Computed values

In1 P1 S4 (I-4, no. 82) was studied in r2SCAN0, where its computed VBM–CBM gap equals 4.60 eV. Experimentally, it has a band gap of 3.44 eV.
Within r2SCAN0, C14 YOs2 (P63/mmc, no. 194) is found to have an average volume per atom of 17.6 Å^3/atom.
Within vdW-DF2, Ba1 Mn2 P2 (I4/mmm, no. 139) is found to have an a-axis length of 4.059 Å and a c lattice constant of 13.324 Å. Experiment gives Ba1 Mn2 P2 (I4/mmm) a = 4.038, c = 13.065 Å (ThCr2Si2-type tetragonal, 300 K, powder XRD).
KIn(TeO3)2 (Pnma) was studied in r2SCAN+rVV10, corrected for spin-orbit coupling, where its formation enthalpy equals -1.53 eV atom⁻¹.
CoTiO3 (R-3) was studied in HSEsol (remark: without LO-TO splitting), where its top zone-centre optical mode equals 723 1/cm. In experiments on it, the highest zone-centre phonon is 695 cm⁻¹ (powder, Raman spectroscopy).
Within DFT (PBE), Ca12Al14O33 (I-4) (remark: the highest polar mode's) is found to have a TO phonon wavenumber at the Brillouin zone centre of 891 1/cm.
Within BEEF-vdW, Eu1 Ge1 K2 Se5 (P21/c, no. 14) is found to have a formation enthalpy of -1.06 eV atom⁻¹.
Within HSE06+D3, zinc-blende GaP (F-43m) is found to have an average volume per atom of 19.7 Å^3/atom. Measurements on it find a volume of 20.24 Å³/atom (diffraction).
Within DFT (r2SCAN), O1 S1 Th1 (P4/nmm, no. 129) is found to have an average volume per atom of 17.9 Å^3/atom. Measurements on it find a volume of 17.62 Å³/atom (100 K, diffraction).
Within revPBE+D3, Rh2 Y1 (Fd-3m, no. 227) is found to have an average volume per atom of 17.1 Å^3/atom. In the lab, Rh2 Y1 (Fd-3m) shows a volume of 17.56 Å³/atom (diffraction).
Eu3 S9 Sb4 (Pnma, no. 62) was studied in hybrid DFT (HSE06), where its computed minimum direct band gap equals 0.85 eV.
skutterudite LaRu4P12 was studied in optB86b-vdW, where its compression modulus equals 167 GPa. In experiments on it, the bulk modulus is 172 GPa (filled skutterudite).